DFT results

* Pb3Co2Ge4O14 [No. 1]: PBE+U lattice constant a 4.943 Å, lattice constant b 8.636 Å, lattice constant c 8.643 Å
* CaHfO2S [P4/mmm], at 3 GPa: HSE06@PBE calculated band gap 3.94 eV
* hexagonal WO3 [No. 191]: MACE-MPA-0 (machine-learned potential) shear modulus (Hill average) 97.62 GPa, Young's modulus (Hill average) 244.2 GPa, elastic constant C11 333.1 GPa, elastic constant C12 91.57 GPa, elastic constant C13 26.59 GPa, elastic constant C33 524.4 GPa
* Nb2Ti6Si7Ge [No. 47], at 2 GPa: rSCAN density of states within about 0.4 eV of the Fermi level 0.549 states/eV per atom
* Ge3C [No. 10]: PET-OMat-S (machine-learned potential) bulk modulus 69 GPa
* Ni5Cu3Sn4 [No. 156]: LAK density of states within about 0.4 eV of the Fermi level 0.360 states/eV per atom
* Fe2Mn3Ni3 [Pmmm]: PBEsol (remark: doubtful) formation energy -0.02 eV/atom
* t-HfO2, +3% uniaxial strain along [100]: PBE lattice constant c 5.259 Å, density 10.12 g/cm³, mean distance to the nearest neighbour 2.068 Å, shortest distance from Hf to its first shell of neighbours 2.053 Å, longest distance from Hf to its first shell of neighbours 2.098 Å, mean transverse strain -0.948 %; vs experimental value: unstrained HfO2 (phase not stated): density 10.2 g/cm³
* cubic Rb2Te: GW (G0W0@PBE) calculated band gap 3.42 eV; vs experimental value: Rb2Te (phase not stated): band gap 3.3 eV
* Pb2NbZrO6 [No. 225]: r2SCAN lattice constant a 8.220 Å, density 8.307 g/cm³, mean distance to the nearest neighbour 2.199 Å
* InGaO3 [R3c], +1.5% biaxial strain in the (0001) plane: AM05 hole mass (harmonic mean over directions) 1.609 m_e, energy relative to the unstrained cell 5.758 meV/atom, mean in-plane stress, positive in tension 5.386 GPa
* K2AgFeF6 [No. 225], +2% uniaxial strain along [111]: r2SCAN (remark: not the ground state) largest spin moment on one atom 4.234 μB
* Co5Cu [P-62m]: MEAM (force field) volume 11.3 Å³/atom
* WC-type MoP: PBE volume 14.6 Å³/atom; vs experimental value: volume 14.35 Å³/atom (diffraction)
* Ba2AlTaSe6 [No. 123], at 1 GPa: PBE volume 26.4 Å³/atom
* Fe7Co3Pd3Ni [No. 99], +1.2% biaxial strain in the (001) plane: PBE lattice constant a 2.761 Å, lattice constant c 23.12 Å, density 8.911 g/cm³, mean distance to the nearest neighbour 2.536 Å, shortest distance from Pd to its first shell of neighbours 2.681 Å, longest distance from Pd to its first shell of neighbours 2.761 Å
* MgCdSn2O6 [No. 146], at 4 GPa: MS2 calculated band gap 1.96 eV
* DyCeFe2Si2 [No. 99], -1% biaxial strain in the (001) plane: PBEsol volume 16.9 Å³/atom
* Hf2TiN3 [No. 71], -1.5% biaxial strain in the (010) plane: PBEsol volume 10.5 Å³/atom
* SnPbSeTe [No. 123], -3% uniaxial strain along [001]: rev-vdW-DF2 volume 31.4 Å³/atom
* SnSb2Te4, two-dimensional crystal, +3% biaxial strain in its plane: HSE06@PBE electron affinity 4.57 eV
* WMo3C4 [No. 25]: r2SCAN density of states within about 0.2 eV of the Fermi level 0.188 states/eV per atom
* WMo2ReS8 [Pmm2], +1.5% uniaxial strain along [001]: GFN1-xTB (tight binding) (remark: doubtful: the average over energy may be far from the value at the Fermi level itself, and can even change the other way) density of states within about 0.4 eV of the Fermi level 0.230 states/eV per atom
* Ge, sheet: PBEsol density of states within about 0.2 eV of the Fermi level 0.138 states/eV per atom
* SnSi4C5 [No. 82]: PBEsol (remark: doubtful) mean electron effective mass 0.31 m_e
* K3PS4 [No. 121]: PBE (remark: doubtful) hole mass (harmonic mean over directions) 5.812 m_e
* WSiC2 [No. 186], -4.5% uniaxial strain along [0001]: MACE-MPA-0 (machine-learned potential) energy relative to the unstrained cell 10.59 meV/atom, uniaxial stress, positive in tension -6.053 GPa
* anatase TiO2, +0.5% uniaxial strain along [110]: GFN1-xTB (tight binding) energy relative to the unstrained cell 0.149 meV/atom, uniaxial stress, positive in tension 0.938 GPa
* InAl5Sb6 [No. 21], +1.2% uniaxial strain along [100]: PBEsol volume 30.2 Å³/atom
* YPtBi [P42/mmc]: PBEsol density 10.74 g/cm³, mean distance to the nearest neighbour 2.919 Å, lattice constant a 4.621 Å, lattice constant c 7.136 Å, mean distance from the Y site to its 10 nearest neighbours 3.188 Å
* BC8 Si: r2SCAN volume 18.3 Å³/atom; vs experimental value: volume 18.26 Å³/atom (diffraction)
* wurtzite MgTe [P63mc]: PBEsol calculated band gap 2.27 eV; vs experimental value: band gap 3.49 eV (β, wurtzite, direct)